formula	symmetry	functional	remark	result	expt.
InGaPSb	R3m	PET-OMat-S (machine-learned potential)	-	elastic stiffness coefficient c44 24.94 GPa; ν_VRH 0.256; Vickers hardness (empirical model) 4.414 GPa; polycrystalline longitudinal sound velocity 4.232 km/s; speed of sound (shear waves, polycrystal) 2.424 km/s; θD from the mean sound velocity 263.6 K	-
Ti3Nb3Al2C4	P3m1, No. 156	PET-OMAD-S (machine-learned potential)	-	elastic stiffness coefficient c44 131.1 GPa	-
LaNaOS	P4/nmm, No. 129	MACE-MPA-0 (machine-learned potential)	-	elastic stiffness coefficient c44 22.17 GPa; ν_VRH 0.286; polycrystalline longitudinal sound velocity 4.802 km/s; speed of sound (shear waves, polycrystal) 2.631 km/s; θD from the mean sound velocity 321.8 K	-
TiWCP	P-6m2, No. 187	PET-MAD-S 1.6 (machine-learned potential)	-	elastic stiffness coefficient c44 183.2 GPa	-
Bi2RuFeO6	R3, No. 146	MACE-MPA-0 (machine-learned potential)	not the ground state	elastic stiffness coefficient c44 45.59 GPa	-
RbGe2AsBr2	P-6m2, No. 187	DFT (r2SCAN)	-	elastic stiffness coefficient c44 20.73 GPa; ν_VRH 0.310; polycrystalline longitudinal sound velocity 3.452 km/s; speed of sound (shear waves, polycrystal) 1.812 km/s; θD from the mean sound velocity 197.9 K	-
ordered Ga0.5Al1.5BN3	P3m1, No. 156	PET-MAD-S 1.6 (machine-learned potential)	-	elastic stiffness coefficient c44 114.9 GPa; ν_VRH 0.302; Vickers hardness (empirical model) 16.14 GPa; polycrystalline longitudinal sound velocity 9.835 km/s; speed of sound (shear waves, polycrystal) 5.240 km/s; θD from the mean sound velocity 834.5 K	-
Ga2Al3BSb6	P3m1, No. 156	PET-OMAD-S (machine-learned potential)	-	elastic stiffness coefficient c44 24.70 GPa; ν_VRH 0.271; Vickers hardness (empirical model) 4.361 GPa; polycrystalline longitudinal sound velocity 4.318 km/s; speed of sound (shear waves, polycrystal) 2.419 km/s; θD from the mean sound velocity 267.3 K	-
InGa2N2As	P3m1, No. 156	MACE-MPA-0 (machine-learned potential)	-	elastic stiffness coefficient c44 35.95 GPa	-
MgNi2Ga	Fm-3m, No. 225	DFT-PBEsol	-	elastic stiffness coefficient c44 93.95 GPa; ν_VRH 0.354	-
palladium	Fm-3m, No. 225	DFT-PBEsol	-	elastic stiffness coefficient c44 86.09 GPa	C44 = 72 GPa (fcc, 300 K)
ZrRuNiSi2	I-4m2, No. 119	PET-OMat-S (machine-learned potential)	-	elastic stiffness coefficient c44 78.02 GPa; ν_VRH 0.301; polycrystalline longitudinal sound velocity 6.364 km/s; speed of sound (shear waves, polycrystal) 3.394 km/s; θD from the mean sound velocity 460.7 K	-
Mg2CoZnO4	P4mm, No. 99	MACE-MPA-0 (machine-learned potential)	not the ground state	elastic stiffness coefficient c44 89.96 GPa	-
GePbCSn	P3m1, No. 156	MACE-MPA-0 (machine-learned potential)	-	elastic stiffness coefficient c44 6.22 GPa; ν_VRH 0.401; polycrystalline longitudinal sound velocity 3.252 km/s; speed of sound (shear waves, polycrystal) 1.320 km/s; θD from the mean sound velocity 156.7 K	-
B2 RuAl	Pm-3m	DFT-PBEsol	-	elastic stiffness coefficient c44 136.9 GPa; ν_VRH 0.279; polycrystalline longitudinal sound velocity 6.804 km/s; speed of sound (shear waves, polycrystal) 3.770 km/s; θD from the mean sound velocity 528.7 K	Poisson's ratio = 0.28 (polycrystal, experimental column of Table 8)
CuGaAl	F-43m, No. 216	DFT-PBEsol	-	elastic stiffness coefficient c44 57.63 GPa; ν_VRH 0.297; polycrystalline longitudinal sound velocity 5.385 km/s; speed of sound (shear waves, polycrystal) 2.893 km/s; θD from the mean sound velocity 384.3 K	-